{"compound": "KZn(BH4)3", "space_group": "R3", "method": "r²SCAN", "cell volume per atom [Å³/atom]": 11, "lab value": "volume 10.85 Å³/atom (100 K, diffraction)"}
{"compound": "Rb3RuO4", "space_group": "P-1", "method": "r²SCAN", "cell volume per atom [Å³/atom]": 20}
{"compound": "F6Hg3MnS2", "space_group": "P-3m1, #164", "method": "r2SCAN+U+rVV10", "cell volume per atom [Å³/atom]": 18}
{"compound": "Br2FeY2", "space_group": "R-3m, #166", "system": "no spin", "method": "r2SCAN+rVV10", "cell volume per atom [Å³/atom]": 26}